Simulation summary

revPBE gives trigonal AuYTe$_2$ (space group P3m1) (lattice fixed to that of AuBiTe$_2$) a calculated energy gap of 0.36 eV. PBE0 predicts that monoclinic Ge$_4$SSe$_3$ (space group Pm) (-3% biaxial strain in (001), no Poisson relaxation) has a calculated energy gap of 1.36 eV. Experiment gives GeS0.25Se0.75 (alloy, Pnma) a band gap of 1.27 eV (nanostructure, diffuse reflectance). LAK predicts that trigonal SrZn$_2$Sb$_2$ (space group P$\bar{3}$m1) (remark: doubtful: so small a gap may close between the k-points) has a calculated energy gap of 0.08 eV. When it is measured, the band gap is 0.27 eV (polycrystal, thermal gap from the Seebeck maximum). DFT-r2SCAN predicts that rhombohedral HfTiO$_4$ (space group R$\bar{3}$m) has a calculated energy gap of 1.85 eV. Experiment gives HfTiO4 (orthorhombic, Pbcn) an optical gap of 3.42 eV (film, as deposited, indirect allowed transition, XPS Hf:Ti 0.48:0.52, optical absorption). RPBE gives tetragonal AgNiCu$_2$ (space group P4mm) (lattice fixed to that of CoNiCu$_2$) a calculated energy gap of 0.00 eV. DFT-r2SCAN predicts that monoclinic Pb$_2$SnTiS$_6$ (space group Pm) has a calculated energy gap of 0.00 eV. HSE06@PBE predicts that monoclinic HfWO$_5$ (space group C2) (biaxially strained by +1.2% in the (100) plane) has a calculated energy gap of 4.19 eV. DFT-PBEsol gives quartz-type BPO4 (space group P3121) (+3% biaxial strain in the (0001) plane) a calculated energy gap of 6.81 eV. revPBE+D3(BJ) gives rhombohedral SrMgSeTe (space group R3m) (lattice fixed to that of BaMgSeTe) a calculated energy gap of 1.91 eV. HSE06@PBE gives trigonal In$_2$AlP$_3$ (space group P3m1) a calculated energy gap of 1.97 eV. DFT-PBEsol predicts that YNbO4 (space group I-4m2) (-1% uniaxial strain along [110]) has a calculated energy gap of 1.91 eV. When unstrained YNbO4 (C2/c) is measured, the band gap is 4.1 eV (powder, absorption edge and luminescence excitation). DFT (LDA) predicts that hexagonal BiNbC$_2$ (space group P6$_3$mc) has a calculated energy gap of 0.38 eV. DFT-PBE gives monoclinic MgCdZn$_2$O$_4$ (space group Pm) (remark: doubtful) a calculated energy gap of 0.64 eV. DFT-PBEsol gives chalcopyrite LiInTe$_2$ a calculated energy gap of 1.46 eV. In the lab, it shows a band gap of 1.5 eV (tetragonal, direct). GW (G₀W₀@LDA) gives zinc-blende GaAs a calculated energy gap of 0.98 eV. Experiment gives it a band gap of 1.42 eV (zincblende, 300 K, spectroscopic ellipsometry). SCAN predicts that tetragonal HfZrO$_4$ (space group P$\bar{4}$m2) (+1.6% [001] uniaxial strain, lateral dimensions fixed) has a calculated energy gap of 4.80 eV.